DFT results

compound  symmetry  system  method  remark  result  expt.
Ni₃Sn₄  C2/m  -  B3LYP  -  a 12.505 angstrom; lattice constant b 4.041 angstrom; cell length c 5.321 angstrom; unit-cell angle β 103.99 degrees  a = 12.214, b = 4.06, c = 5.219 Å (diffraction, on the paper's own axes)
Bi2WO6  Pca21  on the r2SCAN structure  CAM-B3LYP  -  computed bandgap 6.3 eV  -
stannite-type Cu₂ZnSnSe₄  -  -  optB88-vdW  -  a 5.758 angstrom; cell length c 11.529 angstrom  a = 5.688, c = 11.338 Å (diffraction)
Sr  Fm-3m  -  BLYP  -  total magnetic moment per atom 0.0 Bohr magnetons per atom  -
D024 TiPd3  P63/mmc  -  HSEsol  -  volume 14 Å3/atom  TiPd3 (Pm-3m): volume 13.94 Å³/atom (diffraction)
magnesiochromite (MgCr₂O₄)  -  -  DFT-HSE06  -  computed bandgap 4.8 eV  MgCr2O4 (Fd-3m): band gap 3.1 eV (nanostructure)
wurtzite GaN  P6₃mc  -  DFT (LDA)  without LO-TO splitting  highest phonon wavenumber at q = 0 (without LO–TO splitting) 699 cm⁻¹  highest zone-centre phonon 692 cm⁻¹ (300 K, inelastic x-ray scattering)
Cs₂Ba₃(P₂O₇)₂  P2₁2₁2₁  -  r2SCANh  -  computed bandgap 6.4 eV  -
HgF  I4/mmm  -  PBE0  -  computed bandgap 3.6 eV  -
B2 HfRh  -  -  DFT-PBEsol  -  volume 17 Å3/atom  volume 16.80 Å³/atom (diffraction)
half-Heusler TiNiSn  -  -  revPBE+D3  -  elastic stiffness c33 250 GPa; elastic stiffness c44 73.0 GPa; elastic stiffness c66 73.0 GPa  -
Cr₂GeC MAX phase  -  -  PBE0  in its own antiferromagnetic order  total magnetic moment per atom 0.0 Bohr magnetons per atom  -
fersmite (CaNb₂O₆)  -  -  r2SCANh  of the electrons alone, at long wavelengths  optical index n 2.04; birefringence 0.107  refractive index 2.18 (fersmite, single crystal, greatest principal value)
Bi₂ZnB₂O₇  Pba2  -  RPBE  -  a 11.097 angstrom; lattice constant b 11.316 angstrom; cell length c 5.002 angstrom  a = 10.823, b = 11.016, c = 4.884 Å (293 K, diffraction, on the paper's own axes)
MnGeP2  I-42d  -  vdW-DF2  -  volume 22 Å3/atom  -
MoF₅  C2/m  -  BLYP  it relaxed far from the starting structure  a 14.208 angstrom; lattice constant b 20.071 angstrom; cell length c 10.542 angstrom; unit-cell angle β 76.83 degrees  a = 9.472, b = 14.12, c = 5.086 Å (single crystal, 100 K, single-crystal XRD, on the paper's own axes)
ReB4  P63/mmc  -  DFT-PBE  -  volume 8 Å3/atom  -
cadmoselite (CdSe)  -  -  DFT-r2SCAN  -  ΔE_f -0.8 eV per atom  formation enthalpy -140 kJ/mol, or -0.75 eV/atom (298 K, thermochemical tables)
hcp Y  P63/mmc  -  MS2  -  a 3.639 angstrom; cell length c 5.808 angstrom  a = 3.646, c = 5.731 Å (hcp)
Hg3AsS4Br  P63mc  on the r2SCAN structure  r2SCAN0  -  computed bandgap 3.2 eV  optical gap 2.43 eV (taken as an indirect gap, at room temperature, from a Tauc plot of absorption, on a single crystal)
oldhamite (CaS)  -  -  DFT-HSE06  -  a 5.701 angstrom  a = 5.69 Å (cubic)
CuCd(SeO₃)₂  P2₁/c  -  vdW-DF3-opt2  -  a 7.568 angstrom; lattice constant b 10.421 angstrom; cell length c 7.192 angstrom; unit-cell angle β 93.73 degrees  -
cubic Mg₂Sn  -  -  optB86b-vdW  -  a 6.770 angstrom  a = 6.777 Å (fluorite type (C1))
In₆S₇  P2₁/m  -  DFT (LDA)  -  a 8.954 angstrom; lattice constant b 3.838 angstrom; cell length c 16.830 angstrom; unit-cell angle β 101.46 degrees  a = 9.09, b = 3.887 Å (crystal structure determination, on the paper's own axes)